DFT results

With DFT-PBEsol, we obtain for a nanosheet of Nb<sub>2</sub>Se<sub>2</sub>STe (uniaxial strain of -1% in the sheet plane, transverse to the shortest primitive vector) an average DOS within approximately ±0.2 eV of the Fermi level of 0.873 states/eV per atom, a strain energy per atom of 1.175 meV/atom and a uniaxial membrane stress (negative in compression) of -0.834 N/m. With DFT-PBEsol, we obtain for FeTi<sub>2</sub>S<sub>3</sub>Se (Cm, no. 8) a cell parameter a of 12.32 Å, a length of lattice vector b of 3.342 Å, a unit cell dimension c of 5.738 Å, a mass density of 5.123 g/cm3, a mean nearest-neighbour (NN) spacing of 2.322 Å and a ∠(a, c) of the conventional cell of 116.3 degrees. Calculations on SnSi3O8 (C2) with DFT-PBE (remark: doubtful: it includes the strain energy of another functional's geometry) yield an enthalpy of formation of -2.38 eV atom⁻¹. With DFT-PBEsol, we obtain for CuSn<sub>2</sub> (Cmmm, no. 65) (in the CuIn<sub>2</sub> lattice) a mean nearest-neighbour (NN) spacing of 2.790 Å and a mean Sn-site bond distance (CN = 12) of 3.061 Å. With DFT-PBEsol, we obtain for HgNiO<sub>2</sub> (R-3m, no. 166) a mass density of 9.861 g/cm3, a mean nearest-neighbour (NN) spacing of 2.137 Å, a cell parameter a of 2.853 Å, a unit cell dimension c of 20.88 Å and a mean Hg-site bond distance (CN = 6) of 2.853 Å. Calculations on NiCuAl (F-43m, no. 216) with DFT-PBE yield a lowest q = 0 optical phonon frequency ν<sub>opt</sub> (minus sign if imaginary) of 199.3 cm^-1. Calculations on MoPd<sub>2</sub>NiGe<sub>2</sub> (P-4m2, no. 115) (-0.8% (100) biaxial strain) with DFT-PBEsol yield a calculated band gap E<sub>g</sub> of 0.00 eV. Calculations on h-magnesia (ε_[0001] = +2.25%, uniaxial) with DFT (LDA) yield a mean atomic volume of 10.8 Å³/atom. When unstrained MgO (Fm-3m) is measured, the volume is 9.35 Å³/atom (300 K, diffraction). With AM05, we obtain for hexagonal close-packed metallic lithium (ε_[11-20] = -1%, uniaxial) an average DOS within approximately ±0.2 eV of the Fermi level of 0.492 states/eV per atom and a Fermi velocity averaged over the Fermi surface of 7.645 10⁵ m/s. Calculations on LiSc (P4/nmm, no. 129) (P4/nmm ordered phase, 17% dissimilar pairs) with DFT-PBEsol yield a mean atomic volume of 22.0 Å³/atom. With HSE06@PBE, we obtain for cubic barium dichloride a calculated band gap E<sub>g</sub> of 6.74 eV. With DFT (LDA), we obtain for Cr<sub>3</sub>SnO<sub>8</sub> (C2/m, no. 12) (+0.75% (001) biaxial strain) a maximum distance from Cr to its first-shell neighbors of 1.939 Å and a strain perpendicular to the (001) plane of -0.952 %. With DFT-PBEsol, we obtain for TaNbO<sub>5</sub> (I4mm, no. 107) an electron effective mass m* of 0.39 m_e. With MACE-MPA-0+D3(BJ) (machine-learned potential), we obtain for ordered SnS<sub>1.25</sub>Se<sub>0.75</sub> (P3m1, no. 156) a lowest q = 0 optical phonon frequency ν<sub>opt</sub> (minus sign if imaginary) of 15.38 cm^-1. Calculations on SiO<sub>2</sub> (silicon dioxide) (I-4m2, no. 119) (+1.5% (100) biaxial strain, out-of-plane dimension fixed) with DFT-PBEsol yield an electron effective mass m* of 0.63 m_e. Measurements on SiO2 (amorphous) find an electron mass of 0.5 m_e (film, tunnelling effective mass, thermally grown thin oxide, Fowler-Nordheim tunnelling). Calculations on ordered Sn<sub>0.5</sub>Ge<sub>0.5</sub>O<sub>2</sub> (P2<sub>1</sub>/c, no. 14) (+0.5% (001) biaxial strain) with HSE06@PBE yield a calculated band gap E<sub>g</sub> of 2.39 eV. Calculations on marcasite FeS2 (Pnnm) with DFT-PBE yield a calculated band gap E<sub>g</sub> of 0.84 eV. With rigid-ion Morse (force field), we obtain for Ba<sub>2</sub>ZrSnO<sub>6</sub> (P4/mmm, no. 123) (remark: without LO-TO splitting) a highest optical phonon frequency at Γ of 846 cm^-1. With PET-MAD-S 1.6 (machine-learned potential), we obtain for In2PAs (P3m1) an isotropic shear modulus μ (Hill approximation) of 27.71 GPa, a Hill-averaged Young's modulus of 72.11 GPa, a C11 of 99.73 GPa, a C12 of 45.60 GPa, a C13 of 33.59 GPa and a C33 of 119.8 GPa. Calculations on Pb<sub>6</sub>SeTe<sub>5</sub> (P2/m, no. 10) with DFT-PBEsol (remark: doubtful) yield a reciprocal of the direction-averaged inverse hole effective mass of 0.097 m_e. Calculations on VSe<sub>2</sub> (vanadium(IV) selenide) (P-3m1, no. 164) with DFT (LDA) (remark: not the ground state; without LO-TO splitting) yield a highest optical phonon frequency at Γ of 365 cm^-1. Calculations on rutile TiO2 (P42/mnm) with DFT (LDA) yield a mean atomic volume of 10.1 Å³/atom. As measured, it has a volume of 10.41 Å³/atom (diffraction). With PBEsol+D3, we obtain for CuSbCl<sub>4</sub> (P2/m, no. 10) a mean atomic volume of 22.5 Å³/atom. With DFT-PBE, we obtain for rock-salt muriate of potash (-3.6% (001) biaxial strain) a mean in-plane stress (negative in compression) of -1.928 GPa. With DFT (r2SCAN), we obtain for AgCuIn (Cm) (+3% biaxial strain in the (001) plane) (remark: doubtful) a strain energy per atom of 4.730 meV/atom. Calculations on VNb<sub>2</sub>TaO<sub>8</sub> (Pm, no. 6) with DFT-PBEsol yield a distance from vanadium to the closest atom in its first coordination shell of 1.945 Å and a maximum distance from V to its first-shell neighbors of 2.040 Å. Calculations on ordered W<sub>0.5</sub>Mo<sub>0.5</sub>S<sub>2</sub> (P-6m2, no. 187) (+1.2% (0001) biaxial strain) with PBEsol+SOC yield a reciprocal of the direction-averaged inverse hole effective mass of 0.626 m_e. With PET-OMAD-S+D3(BJ) (machine-learned potential), we obtain for WCrO<sub>6</sub> (Pm, no. 6) (remark: without LO-TO splitting) a highest optical phonon frequency at Γ of 1050 cm^-1. With DFT (r2SCAN), we obtain for Mg3Zn2O5 (R-3m) a reciprocal of the direction-averaged inverse hole effective mass of 1.230 m_e. Calculations on SnGeSb4Se8 (Cm) (+1.5% uniaxial strain along [100]) with HSE06@PBE yield a calculated band gap E<sub>g</sub> of 0.34 eV. With PET-OMat-S (machine-learned potential), we obtain for rhombohedral elemental antimony ([0001], [1-100] shear strain component = +2.25%) (remark: without LO-TO splitting) a highest optical phonon frequency at Γ of 149 cm^-1. Measurements on unstrained Sb (R-3m) find a highest zone-centre phonon of 155.8 cm⁻¹ (single crystal, 7 K, femtosecond pump-probe reflectivity). Calculations on zinc-blende indium(III) nitride (-2% (001) biaxial strain) with DFT (LDA) (remark: without LO-TO splitting) yield a highest optical phonon frequency at Γ of 492 cm^-1. In the lab, InN (F-43m) shows a highest zone-centre phonon of 457 cm⁻¹ (film, Raman scattering).